Simulation summary

MS-PBEl predicts that La3TiSb5 in P6_3/mcm (-3% axial strain along [11-20] at fixed cross-section) has a calculated band gap of 0.00 eV.

PBEsol predicts that ScCo2Ga2 in I4/mmm (cell parameters taken from YCo2Ga2) has a calculated band gap of 0.00 eV.

DD-RSH-CAM predicts that Sr5CaO6 in C2/m has a calculated band gap of 6.27 eV.

HSE06 gives V4TiC5 in R-3m (+2% biaxial strain parallel to (0001), zero out-of-plane strain) a calculated band gap of 0.00 eV.

GW (G0W0 from PBEsol) gives lanthanum trifluoride in P6_3/mmc (-2% [0001] uniaxial strain) a calculated band gap of 10.69 eV. Experiment gives unstrained LaF3 (P-3c1) a band gap of 9.7 eV.

HSE12s gives HfSn2TiS8 in C2/m a calculated band gap of 1.05 eV.

HSE06 gives ZrMo2O8 in P-3m1 (-2% uniaxial strain along [11-20]) a calculated band gap of 4.50 eV.

PBEsol+DMFT gives TiGeO4 in I-4 (cell parameters taken from SiGeO4) a calculated band gap of 5.89 eV.

HSE06 gives Ni5PtSi3 in Amm2 a calculated band gap of 0.00 eV.

r2SCAN predicts that CsKS in Pnma has a calculated band gap of 3.03 eV.

HISS predicts that Sb2CrO2S3 in I4/mmm (nonmagnetic calculation) has a calculated band gap of 0.00 eV.

optB88-vdW gives Hg2SnSiAs4 in C2 a calculated band gap of 0.00 eV.

TASK predicts that UPdCu4 in F-43m has a calculated band gap of 0.23 eV.

HSE06+D3(BJ) predicts that C2H6N4Se2 in P2_1/c has a calculated band gap of 2.15 eV.

GLLB-SC gives InGaPAs in Pmm2 (+0.8% biaxial strain parallel to (001)) a calculated band gap of 0.80 eV.

r2SCAN predicts that In3NP2 in P3m1 (+1.6% biaxial strain parallel to (0001)) has a calculated band gap of 0.00 eV.

rVV10 predicts that C5H7Br2N5 in Pnma has a calculated band gap of 2.19 eV.

mTASK predicts that TaMo3Te8 in Imm2 has a calculated band gap of 0.00 eV.

HSE06 predicts that La4Zn4InGa3 in Pm has a calculated band gap of 0.00 eV.

r2SCAN gives Mg4RuZn3 in P4/mmm a calculated band gap of 0.00 eV.

LC-ωPBE gives bismuth tantalate in I4_1/amd a calculated band gap of 8.93 eV. Measurements on BiTaO4 (P-1) find a band gap of 2.77 eV (powder, UV-visible diffuse reflectance).

HSE12s predicts that titanium monophosphide in Fm-3m has a calculated band gap of 0.00 eV.

HSE06 predicts that Si5Ge4Sn in Imm2 (+2.4% axial strain along [001] at fixed cross-section) has a calculated band gap of 0.77 eV.

r2SCAN gives CsBi4Te6 in C2/m (+2% biaxial strain in the (100) plane, other dimensions held) a calculated band gap of 0.68 eV. In experiments on unstrained CsBi4Te6 (C2/m), the band gap is 0.1 eV (approximate value).